DFT results

At the MEAM (force field) level, Pt3Fe (space group P4/mmm) (+1.2% biaxial strain in the (001) plane) shows a volume of 14.3 Å³/atom. Experiment gives unstrained Pt3Fe (Pm-3m) a volume of 14.42 Å³/atom (diffraction).